DFT results

monoclinic Ni7PtAl4 in Pm, #6 by DFT (PBEsol) => energy of formation -0.57 eV/atom
monoclinic SrLaFeSnO6 in Pc, #7 by r2SCAN+rVV10 (remark: not the ground state) => energy of formation -2.68 eV/atom
triclinic AuGaCl4 in P-1, #2 by SCAN+rVV10 (remark: doubtful: it includes the strain energy of another functional's geometry) => energy of formation -0.95 eV/atom
monoclinic SrGe2Br6 in C2/m, #12 by r2SCAN+rVV10 => energy of formation -1.34 eV/atom
trigonal Ba2SnTe3 in P-3m1, #164 by mBEEF => energy of formation -1.40 eV/atom
Sn5Ge3O8 in P4mm, P4mm order with 33% unlike pairs by SCAN (remark: doubtful: it includes the strain energy of another functional's geometry) => energy of formation -1.26 eV/atom
orthorhombic Ni4V2Ge5 in Ibam, #72 by r2SCAN meta-GGA => energy of formation -0.14 eV/atom
cubic RuNiPtAl in F-43m, #216 by DFT (PBEsol) => energy of formation -0.20 eV/atom
monoclinic Mg2Pb3GeSn2S8 in C2/m, #12 by DFT (PBEsol) => energy of formation -0.66 eV/atom
Zn2Cd3SeTe4 in Cm by DFT (PBEsol) => energy of formation -0.42 eV/atom
orthorhombic Cd2SnGeAs4 in Aem2, #39 by MS2 (remark: doubtful: it includes the strain energy of another functional's geometry) => energy of formation -0.05 eV/atom
monoclinic HfV2SnS8 in P2/m, #10, ferromagnetic by r2SCAN meta-GGA (remark: doubtful: it includes the strain energy of another functional's geometry) => energy of formation -1.02 eV/atom
rhombohedral Mg2HgZnTe4 in R3m, #160 by DFT (PBEsol) => energy of formation -0.53 eV/atom
hexagonal CrPb2 in P6222, #180 by PET-OMat-S (machine-learned potential) => energy of formation 0.52 eV/atom
monoclinic InAlPAs in Cm, #8 by MACE-MPA-0 (machine-learned potential) => energy of formation -0.38 eV/atom
orthorhombic Hf2TiVO8 in Pmmm, #47 by DFT (PBEsol) => energy of formation -3.15 eV/atom
cubic trimanganese silicide in Pm-3m, #221 by DFT-LDA => energy of formation -0.16 eV/atom; vs experimental value: Mn3Si (Fm-3m): formation enthalpy -25.6 kcal/mol, or -0.278 eV/atom (298 K)
trigonal discandium carbide in P-3m1, #164 by MS2 (remark: doubtful: it includes the strain energy of another functional's geometry) => energy of formation -0.49 eV/atom
tetragonal SrMnAl6 in P4/mmm, #123 by MACE-MPA-0 (machine-learned potential) => energy of formation -0.15 eV/atom
tetragonal dimolybdenum nitride in I41/amd, #141 by r2SCAN+rVV10 => energy of formation -0.37 eV/atom; vs experimental value: formation enthalpy -81.9 kJ/mol (at 298 K, by combustion calorimetry)
UAsSe in P4/nmm by DFT (PBEsol) => energy of formation -0.90 eV/atom
tetragonal Rh2CoSn in I4/mmm, #139 by PET-OMat-S (machine-learned potential) => energy of formation -0.18 eV/atom
monoclinic LaCu2BiO2Te2 in Cm, #8 by SOGGA (remark: doubtful: it includes the strain energy of another functional's geometry) => energy of formation -1.23 eV/atom
trigonal Sr3Sc2HfO9 in P-3m1, #164 by rMS-RPBEl (remark: doubtful: it includes the strain energy of another functional's geometry) => energy of formation -2.82 eV/atom
trigonal MoPt4S6Se4 in P3m1, #156 by r2SCAN+rVV10 => energy of formation -0.48 eV/atom
tetragonal magnesium molybdate in I41/a, #88 by HSE06 hybrid DFT => energy of formation -2.26 eV/atom; vs experimental value: MgMoO4 (C2/m): formation enthalpy -329.9 kcal/mol, or -2.384 eV/atom (298 K)
hexagonal Ti6SiC2 in P-6, #174 by r2SCAN meta-GGA => energy of formation -0.58 eV/atom
tetragonal ZrNbGe in I4/mmm, #139 by r2SCAN meta-GGA => energy of formation -0.78 eV/atom
cubic Cs2LiRhF6 in Fm-3m, #225 by DFT (PBEsol) => energy of formation -2.41 eV/atom
rhombohedral Sb3Se4 in R-3m, #166 by rev-vdW-DF2 => energy of formation -0.20 eV/atom
orthorhombic RuAlCo in Pmm2, #25 by DFT-LDA (remark: not the ground state; doubtful: it includes the strain energy of another functional's geometry) => energy of formation -0.33 eV/atom
monoclinic AuPF6 in C2/c, #15 by optB86b-vdW (remark: doubtful: it includes the strain energy of another functional's geometry) => energy of formation -2.02 eV/atom